First-principles data

We ran r2SCAN on ordered CdSe0.25Te0.75 in #8 and found that its lattice constant a is 16.89 Å, its lattice constant b is 4.566 Å, its lattice constant c is 7.888 Å, its density is 5.625 g/cm³, its mean distance to the nearest neighbour is 2.753 Å and its β of the conventional cell is 117.8 °.
When NaLiTaNbO6 in R3 is calculated with PBEsol, the lattice constant a is 5.335 Å and the lattice constant c is 13.76 Å.
When MgSnBi2 in R3m is calculated with PBE, the lattice constant a is 4.843 Å and the lattice constant c is 22.65 Å.
When Nb2TiVSe8 in #12 is calculated with PBEsol, the lattice constant a is 11.20 Å, the lattice constant b is 6.820 Å, the lattice constant c is 6.402 Å, the density is 6.224 g/cm³, the mean distance to the nearest neighbour is 2.503 Å and the β of the conventional cell is 90.62 °.
We ran PBEsol on Sn2Si4C3Ge3 in Cm and found that its lattice constant a is 15.84 Å, its lattice constant b is 3.479 Å, its lattice constant c is 7.546 Å, its density is 4.997 g/cm³, its mean distance to the nearest neighbour is 2.080 Å and its β of the conventional cell is 105.2 °.
We ran PBE+D3(BJ) on NbMoS3Se in P3m1 and found that its lattice constant a is 3.250 Å and its lattice constant c is 12.15 Å.
We ran r2SCAN on antimony-site lead in half-Heusler ZrCoSb (sublattice concentration 1/8) and found that its lattice constant a is 6.082 Å, its mean distance from the doped site to its 4 nearest neighbours is 2.688 Å and its change in volume per atom is 0.818 %.
We ran r2SCAN on Hg substituting for In (site 1 of 2) in In2GaN3 in P3m1 (1 in 8) and found that its lattice constant a is 3.411 Å, its lattice constant c is 8.523 Å, its mean distance from the doped site to its 4 nearest neighbours is 2.259 Å and its change in volume per atom is 0.575 %.
We ran PBEsol on AlGaSb2 in P3m1 and found that its lattice constant a is 4.324 Å, its lattice constant c is 7.124 Å, its density is 4.899 g/cm³, its mean distance to the nearest neighbour is 2.652 Å and its mean distance from Al to its 4 nearest neighbours is 2.659 Å.
When CaAl2Si2-type BaCd2As2 is calculated with PBE, the lattice constant a is 4.590 Å and the lattice constant c is 7.753 Å. Experimentally, it has a = 4.516 Å (powder, Guinier X-ray diffraction).
When a slab model of the (100) surface of HfO2 (roughly 10 angstroms thick) is calculated with PBEsol, the lattice constant a is 4.998 Å, the lattice constant b is 5.021 Å, the mean distance to the nearest neighbour is 1.994 Å and the height between the outermost atoms is 10.11 Å.
When ordered Si0.5Ge0.5 in #166 is calculated with PBEsol, the lattice constant a is 3.924 Å and the lattice constant c is 19.19 Å.
When P substituting for S (site 2 of 2) in Cd8S4Te3Se in P3m1 (25% P) is calculated with PBE, the lattice constant a is 8.688 Å, the lattice constant c is 7.344 Å, the mean distance from the doped site to its 4 nearest neighbours is 2.520 Å and the change in volume per atom is -0.571 %.
When P substituting for S (site 2 of 2) in 4H-SnS2 in P63mc (1 in 16) is calculated with PBE+D3(BJ), the lattice constant a is 3.698 Å, the lattice constant c is 11.17 Å, the mean distance from the doped site to its 3 nearest neighbours is 2.589 Å and the change in volume per atom is -2.411 %.
When O substituting for N (site 2 of 2) in δ-MoN in P63mc (1 in 16) is calculated with PBEsol, the lattice constant a is 5.673 Å, the lattice constant c is 5.639 Å, the mean distance from the doped site to its 6 nearest neighbours is 2.219 Å and the change in volume per atom is 0.164 %.
We ran PBEsol on zinc-site silver (next to 3 S and 1 Te) in Zn6S4TeSe in #146 (sublattice concentration 1/12) and found that its lattice constant a is 6.802 Å, its lattice constant c is 19.10 Å, its mean distance from the doped site to its 4 nearest neighbours is 2.532 Å and its change in volume per atom is 0.797 %.
When ScGaAl2As4 in #139 is calculated with PBEsol, the lattice constant a is 5.345 Å and the lattice constant c is 10.65 Å.
We ran PBEsol on a slab model of the (10-10) surface of SiO2 (roughly 7 angstroms thick) and found that its lattice constant a is 4.950 Å, its lattice constant b is 5.442 Å, its mean distance to the nearest neighbour is 1.565 Å and its height between the outermost atoms is 6.189 Å.
When sulfur-site bromine in stannite Cu2MnSnS4 in #121 (x_Br = 25%) is calculated with PBE, the lattice constant a is 5.773 Å, the lattice constant c is 11.05 Å, the mean distance from the doped site to its 4 nearest neighbours is 2.808 Å and the change in volume per atom is 11.28 %.
When PbSnSeTe in #160 is calculated with PBEsol, the lattice constant a is 4.374 Å and the lattice constant c is 21.42 Å.
When zinc-site gallium (site 1 of 2) in MgZn2O3 in #156 (sublattice concentration 1/8) is calculated with r2SCAN, the lattice constant a is 3.241 Å, the lattice constant c is 7.896 Å, the mean distance from the doped site to its 4 nearest neighbours is 1.899 Å and the change in volume per atom is 1.065 %.
When a slab model of the (001) surface of Fe (roughly 14 angstroms thick) is calculated with PBEsol (remark: doubtful), the lattice constant a is 2.406 Å, the mean distance to the nearest neighbour is 2.406 Å and the height between the outermost atoms is 12.65 Å.
When hexagonal delafossite ScCuO2 is calculated with PBE, the lattice constant a is 3.244 Å, the lattice constant c is 11.43 Å, the density is 4.479 g/cm³, the mean distance to the nearest neighbour is 1.912 Å and the shortest distance between two atoms is 1.839 Å. Experiment gives it a = 3.223, c = 11.413 Å.
When Sb substituting for W in WMoS4 in P-6m2 (1 in 4) is calculated with r2SCAN+D3(BJ), the lattice constant a is 3.252 Å, the lattice constant c is 12.20 Å, the mean distance from the doped site to its 6 nearest neighbours is 2.523 Å and the change in volume per atom is 4.029 %.